{"compound": "CsKAg2O4", "space_group": "C2", "system": "-3% biaxial strain in the (001) plane", "method": "SevenNet-l3i5 (machine-learned potential)", "volume [Å³ per atom]": 22.5}
{"compound": "cubic VW", "space_group": "Fd-3m, #227", "method": "r²SCAN+SOC", "volume [Å³ per atom]": 14.6}
{"compound": "tetragonal W2Rh3Zn", "space_group": "P4/mmm, #123", "method": "r²SCAN", "volume [Å³ per atom]": 14.2}
{"compound": "orthorhombic Pb2SnS3", "space_group": "Immm, #71", "system": "+1.5% (010) biaxial strain", "method": "HSE", "volume [Å³ per atom]": 26.6}
{"compound": "Ba3W2O9", "space_group": "R-3m", "method": "MACE-MPA-0+D3(BJ) (machine-learned potential)", "volume [Å³ per atom]": 14.6, "experiment": "Ba3W2O9 (R-3c): volume = 14.77 Å³/atom (diffraction)"}
{"compound": "hexagonal LaRh2Zn3", "space_group": "P6/mmm, #191", "method": "HSE", "volume [Å³ per atom]": 17.7}
{"compound": "tetragonal ZrIr2Zn", "space_group": "P4/mmm, #123", "system": "+1.5% (110) biaxial strain", "method": "DFT-LDA", "volume [Å³ per atom]": 15.1}
{"compound": "monoclinic ordered WNbSi1.5Ge0.5", "space_group": "Pm, #6", "method": "r²SCAN", "volume [Å³ per atom]": 15.7}
{"compound": "tetragonal BaRuRhP2", "space_group": "I-4m2, #119", "method": "TPSS", "volume [Å³ per atom]": 19.8}
{"compound": "trigonal ordered In0.75Al0.25As0.5Sb0.5", "space_group": "P3m1, #156", "system": "under 6 GPa pressure", "method": "r²SCAN", "volume [Å³ per atom]": 27.5}
{"compound": "ZnSe", "system": "uniaxial strain ε = -0.5% along [110]", "method": "SCAN", "volume [Å³ per atom]": 22.3, "experiment": "unstrained ZnSe (F-43m): volume = 22.55 Å³/atom (diffraction)"}
{"compound": "ZrTa3Nb4", "space_group": "P4/mmm", "method": "HSE", "volume [Å³ per atom]": 18.5}
{"compound": "orthorhombic RbTe", "space_group": "Pbam, #55", "method": "GGA-PBEsol", "volume [Å³ per atom]": 37.8}
{"compound": "tetragonal Ti4WCo3", "space_group": "P4/mmm, #123", "method": "PET-OMat-S (machine-learned potential)", "volume [Å³ per atom]": 13.9}
{"compound": "Mg2Nb2O7", "space_group": "C2/m", "method": "GGA-PBEsol", "volume [Å³ per atom]": 13.4}
{"compound": "Ag", "method": "MS-B86bl", "volume [Å³ per atom]": 17.2, "experiment": "volume = 17.05 Å³/atom (293 K, diffraction)"}
{"compound": "orthorhombic InGa2NAs2", "space_group": "Imm2, #44", "method": "DFT-LDA", "volume [Å³ per atom]": 19.5}
{"compound": "cubic TiIrHgAl", "space_group": "F-43m, #216", "method": "PET-OMat-S (machine-learned potential)", "volume [Å³ per atom]": 16.3}
{"compound": "rhombohedral AlBAs2", "space_group": "R3m, #160", "system": "under 10 GPa pressure", "method": "DFT-LDA", "volume [Å³ per atom]": 16.1}
{"compound": "orthorhombic BeCd2Zn2Te5", "space_group": "Imm2, #44", "method": "r²SCAN", "volume [Å³ per atom]": 29.8}
{"compound": "SrC2-II", "space_group": "C2/c", "method": "GGA-PBEsol", "volume [Å³ per atom]": 18.6, "experiment": "volume = 19.25 Å³/atom (diffraction)"}
{"compound": "trigonal CoAuCu", "space_group": "P3m1, #156", "system": "+1% (11-20) biaxial strain", "method": "r²SCAN+rVV10", "volume [Å³ per atom]": 13.7}
{"compound": "cubic CaAl3", "space_group": "Fm-3m, #225", "method": "PET-OMAD-S (machine-learned potential)", "volume [Å³ per atom]": 19.7}
{"compound": "tetragonal YCuP2", "space_group": "I-4m2, #119", "method": "SevenNet-0 (machine-learned potential)", "volume [Å³ per atom]": 17.9, "experiment": "YCuP2 (Cmme): volume = 17.13 Å³/atom (diffraction)"}
{"compound": "SiPtO4", "space_group": "Cmmm", "method": "r²SCAN", "volume [Å³ per atom]": 9.4}
{"compound": "monoclinic Pd6AgAu3Sn2", "space_group": "Cm, #8", "method": "WC", "volume [Å³ per atom]": 16.4}
{"compound": "cubic PtAg3", "space_group": "Pm-3m, #221", "system": "+2% (111) biaxial strain", "method": "DFT-LDA", "volume [Å³ per atom]": 16.0}
{"compound": "orthorhombic MgIr3", "space_group": "Imm2, #44", "system": "under 12 GPa pressure", "method": "SCAN", "volume [Å³ per atom]": 13.3}
{"compound": "CeFeGe3", "space_group": "I4mm", "system": "at 7.5 GPa", "method": "HSE", "volume [Å³ per atom]": 16.6}
{"compound": "monoclinic LaS2", "space_group": "C2/m, #12", "method": "MACE-MPA-0+D3(BJ) (machine-learned potential)", "volume [Å³ per atom]": 24.9, "experiment": "LaS2 (Pnma): volume = 22.93 Å³/atom (diffraction)"}
{"compound": "cubic MgScIrGe", "space_group": "F-43m, #216", "method": "MACE-MPA-0 (machine-learned potential)", "volume [Å³ per atom]": 16.3}
{"compound": "monoclinic Au2N2C2SO", "space_group": "Pm, #6", "system": "+1% (001) biaxial strain", "method": "PET-OMat-S+D3(BJ) (machine-learned potential)", "volume [Å³ per atom]": 18.0}